Simulation summary

crystal & space group & system & theory & calculated band gap [eV] & experimental value \\
\hline
stephanite (Ag₅SbS₄) & - & - & LDA & 0.46 & band gap = 1.6 eV (stephanite) \\
Ni₂CuSn & Cmcm & (001) surface, 8.6 Å thick & revPBE & 0.00 & - \\
Cd₂SeS & P4̄m2 & - & HSE06 & 1.67 & - \\
SnMgTiTe4 & R3m & sheet, 1 layer & LDA & 0.00 & - \\
BaSrSi4 & I-4m2 & (100) surface, 9.0 Å film & PBE+D3(BJ) & 0.00 & - \\
Zn3GaBN4 & Cc & - & PBE+D3(BJ) & 0.72 & - \\
W₃S₄Se₂ & Cm & 2D sheet, 1-layer-thick film & r2SCAN+rVV10 & 1.94 & - \\
NiCuAl₂ & P4/mmm & - & revPBE & 0.00 & - \\
CdNiSe₂ & R3m & (112̄0) surface, 6.1 Å thick & PBEsol & 0.00 & - \\
HfSeS & Cm & - & MS2 & 0.68 & - \\
TaWS₂Se₂ & Pm & 2D sheet, 2 monolayers & PBE+D3(BJ) & 0.00 & - \\
BaCaSn₂O₆ & I4̄2m & - & PBEsol & 1.73 & - \\
MnP-type PtGe & Pnma & (010) surface, 7.4 Å film & revPBE & 0.00 & bulk PtGe (Pnma): band gap = 0 eV (a metal, no gap) \\
TaSbNbVO₁₀ & Pm & - & PBEsol & 1.24 & - \\
NbSn2 & Fddd & (010) surface, 9.8 Å film & r2SCAN & 0.00 & bulk NbSn2 (Fddd): band gap = 0 eV (a metal, no gap) \\
Ga2Al2PNSb2 & P2 & - & HSE03 & 0.00 & - \\
PbF₂ & - & slab model of the (001) surface, around 8 angstroms thick, outermost lead swapped out for tin & HSE06 & 4.95 & - \\
Cu3In2AlO6 & C2/m & (100) surface, 5.1 Å film & PBEsol & 1.07 & - \\
Al2InGa9N12 & P31m & - & HSE06@PBE & 3.29 & - \\
rock salt NaBr & - & - & r2SCAN & 5.01 & band gap = 7.1 eV \\
LaOBiS₂ & P4/nmm & 2D sheet, 1-layer-thick film & r2SCAN+D3(BJ) & 1.13 & bulk LaOBiS2 (tetragonal layered, CeOBiS2 type, P4/nmm): band gap = 1.0 eV (powder, diffuse reflectance) \\
AlAs & - & (110) film, about 12 Å thick, with P for the outermost As & r2SCAN & 1.37 & - \\
Li3AgPCl & R3m & (11-20) surface, 3.5 Å film & HSE06@PBE & 2.02 & - \\
wurtzite AlP & P6₃mc & (112̄0) surface, 17.4 Å thick & PBEsol+D3(BJ) & 1.72 & bulk AlP (phase not stated): band gap = 2.45 eV (approximate) \\
WMoSi4 & Cmmm & (100) surface, 4.6 Å film & r2SCAN & 0.00 & - \\
InAl₃P₄ & P3m1 & (112̄0) surface, 9.9 Å thick & HSE06@PBE & 2.31 & - \\
NiCu₂ & Fm3̄m & (111) surface, 9.5 Å thick & PBE & 0.00 & - \\
Zn2CdSSe2 & P1 & - & PBE0 & 2.89 & - \\
TiAl & P4/nmm & (100) surface, 8.4 Å thick & PBEsol & 0.00 & bulk TiAl (P4/mmm): band gap = 0 eV (metallic, no gap) \\
α-HfNBr & - & 2D sheet, 1-layer-thick film & PBE+D3(BJ) & 2.16 & - \\
SrIn₂ & P6₃/mmc & - & PBEsol & 0.00 & - \\
GeSiO₄ & Pc & - & HSE06@PBE & 6.50 & - \\